cinnabar-type HgSe by r²SCAN+rVV10 => formation energy -0.25 eV/atom; vs measured: HgSe (F-43m): formation enthalpy -10.4 kcal/mol, or -0.225 eV/atom (298 K)
orthorhombic O3PbRb4 (Pbca) by r²SCAN+rVV10 => total magnetic moment per atom 0.00 Bohr magnetons per atom
tetragonal LiO2Tl (P-4m2) by r²SCAN => atomic volume 12.9 Å^3/atom
Li2Co3I8 (R-3m) by r²SCAN+U => atomic volume 32.1 Å^3/atom
orthorhombic BCoNb (Pnma) by r²SCAN (remark: the magnetic order is undecided) => largest atom-resolved magnetic moment 0.33 μ_B, magnetisation μ_0M 0.13 T, magnitude of the spin polarization at the Fermi level 12 %, energy advantage of parallel spin alignment over the best alternative arrangement 1 meV per magnetic atom
monoclinic HfLuO6Ta (Cc) by HSE => total magnetic moment per atom 0.00 Bohr magnetons per atom
tetragonal S4V5 (I4/m) by GGA-PBE => theoretical bandgap energy 0.00 eV
orthorhombic BaCuSe3Y (Cmcm) by HSE => theoretical bandgap energy 1.81 eV
rhombohedral BrNNb (R-3m) by r²SCAN+rVV10 => calculated density 5.93 g/cm3, E_compound − E_competing phases 24 meV per atom, cohesive energy of the solid 5.53 eV/atom, electronic DOS g(E_F) 0.28 per eV per atom
RbLuW2O8 (P4/nnc) by HSE => theoretical bandgap energy 5.87 eV
tetragonal AlHgInTe4 (I-4) by HSE06+D3 => total magnetic moment per atom 0.00 Bohr magnetons per atom
tetragonal Gd2Ge2In (P4/mbm), element: H by r²SCAN => average binding energy E_b of H in the voids of the host lattice -0.07 eV/atom, volumetric strain ΔV/V_0 due to filling with H 7.2 %, number of H atoms inserted per formula unit 2, E_hull of the H-filled phase (that phase excluded from the hull) 102 meV per atom, absolute value of the volume change per inserted hydrogen atom 4.2 Å³
Cr2Fe3NiPt2 (Pm) by r²SCAN => largest atom-resolved magnetic moment 3.06 μ_B, magnetisation μ_0M 0.27 T, magnitude of the spin polarization at the Fermi level 62 %
monoclinic Mg(ClO4)2·4H2O (C2/m) by r²SCAN+D3 => formation energy -0.85 eV/atom; vs measured: Mg(ClO4)2(H2O)4 (phase not stated): formation enthalpy -438.6 kcal/mol
tetragonal TeTl (I4/mcm) by r²SCAN+rVV10 => atomic volume 32.9 Å^3/atom; vs measured: TeTl (P42/nmc): volume 31.97 Å³/atom (diffraction)
monoclinic LiNiO2 (C2/c) by r²SCAN+U => current spin polarization along the optimal direction 0.0 %, largest altermagnetic band splitting 0.00 eV, average AM spin splitting 0.000 eV, E(lowest non-altermagnetic order) − E(lowest altermagnetic order) -5.9 meV per magnetic atom
orthorhombic Cl3N (Cmc2_1) by HSE06+D3 => theoretical bandgap energy 3.23 eV
tetragonal CdPRb (P4/nmm) by HSEsol => atomic volume 26.7 Å^3/atom
monoclinic F6Li4Zn (C2), compare: mixture by RPBE => V_RPBE 10.60 Å^3/atom, RPBE formation energy -2.657 eV/atom
KLiFe2O4 (P21) by r²SCAN => total magnetic moment per atom 0.00 Bohr magnetons per atom
tetragonal Br5PbTl3 (P4_1) by r²SCAN+rVV10 => atomic volume 32.2 Å^3/atom; vs measured: volume 34.10 Å³/atom (diffraction)
orthorhombic BeCs2O4Si (Imm2) by r²SCAN+rVV10 => atomic volume 17.7 Å^3/atom
orthorhombic Fe2MnO4 (Imma), transition: Curie by r²SCAN+U linear response, Monte Carlo => Curie point from linear-response theory 687 K; vs measured: Fe2MnO4 (spinel, Fd-3m): Curie temperature 573 K (about 80% normal spinel)
tetragonal CuIrO6Sr2 (I4/m) by r²SCAN => calculated density 7.14 g/cm3, E_compound − E_competing phases -3 meV per atom